First-principles data

B2NP [R3m], neutral B-on-P antisite, cell size N_atoms = 52 by WC -> largest on-site spin moment 0.001 μ_B
SnGe3Si8 [P3m1], neutral missing Ge atom (site 2 of 3), cell size N_atoms = 36 by PW91 -> largest on-site spin moment 0.000 μ_B
CrAgSeTe [R3m] by DFT-PBEsol -> largest on-site spin moment 3.138 μ_B
PtMnS4 [P2/m] by DFT (LDA) -> largest on-site spin moment 2.654 μ_B
CrAuO2 [R-3m], (11-20) surface, 7.6 Å thin film by DFT-PBE -> largest on-site spin moment 2.721 μ_B
FePS3 [C2/m] by PBE0 -> largest on-site spin moment 3.499 μ_B [experiment: ordered moment = 4.52 μB (monoclinic layered, single crystal, for Fe, 2 K, single-crystal neutron diffraction)]
Ga6P5As [Cm], neutral missing Ga atom (site 6 of 6), cell size N_atoms = 36 by HSE03 -> largest on-site spin moment 0.105 μ_B
γ-Ni2SiO4 by DFT (LDA) (remark: doubtful) -> largest on-site spin moment 1.526 μ_B [experiment: Ni2SiO4 (Pnma): ordered moment = 2.08 μB (for Ni, the larger of two sites' moments, at 2 K, by neutron diffraction, on a powder)]
ZrLi2TeO6 [R3], Pb on the Li site (site 2 of 2), 25% Pb doping by r2SCANh -> largest on-site spin moment 0.180 μ_B
MnCdTe2 [R3m], (11-20) surface, 9.2 Å thin film by DFT-PBE (remark: not the ground state) -> largest on-site spin moment 4.319 μ_B
FeBi2ScO6 [R3] by r2SCAN+rVV10 (remark: not the ground state) -> largest on-site spin moment 3.868 μ_B
ordered Ge0.25Si0.75O2 [C2], neutral missing Si atom (site 2 of 2), cell size N_atoms = 24 by DFT (r2SCAN) (remark: doubtful) -> largest on-site spin moment 0.808 μ_B
MnCl3 [P3212], two-dimensional (2D) nanosheet, 2 ML by DFT-PBE (remark: not the ground state) -> largest on-site spin moment 3.613 μ_B
FeCoNi [Imm2], (010) surface, 3.5 Å film by DFT (LDA) -> largest on-site spin moment 2.608 μ_B
NiCoV2Si2 [P-4m2], neutral Co interstitial, cell size N_atoms = 24 by DFT-PBE -> largest on-site spin moment 0.983 μ_B
VTaO5 [Pnma], neutral missing vanadium atom, cell size N_atoms = 28 by DFT-PBEsol (remark: doubtful: the cell, or its vacuum, may be too small for this result) -> largest on-site spin moment 0.777 μ_B